DFT results

Compound	Space group	Case	Functional	Remark	Average volume per atom [Å3/atom]	observed
α-GeTe	No. 160	pressurized to 1 GPa	AM05	-	25.8	GeTe (Fm-3m) at ambient pressure: volume = 26.81 Å³/atom (diffraction)
Pt	-	-	PBEsol	-	15.0	volume = 15.09 Å³/atom (diffraction)
RbO3F	No. 160	-	r²SCAN	doubtful	18.9	-
SrAg2Sn2	No. 139	-	LDA	-	23.9	volume = 25.58 Å³/atom (diffraction)